Simulation summary

SevenNet-l3i5 (machine-learned potential) run on ordered Hf₀.₂₅Zr₀.₅Ti₀.₂₅Se₂ (#38) (remark: without LO-TO splitting) finished: top optical phonon = 296 cm-1
PBEsol run on CsCl-type rubidium iodide, -1% (001) biaxial strain (remark: without LO-TO splitting) finished: top optical phonon = 66 cm-1; vs experiment: RbI (Fm-3m): highest zone-centre phonon = 76 cm⁻¹ (film, far-infrared transmission)
r2SCAN run on B2 PdAl, at 10 GPa (remark: without LO-TO splitting) finished: top optical phonon = 271 cm-1
PBE run on PtAl (#221), at the lattice parameters of NiAl (remark: without LO-TO splitting) finished: top optical phonon = 347 cm-1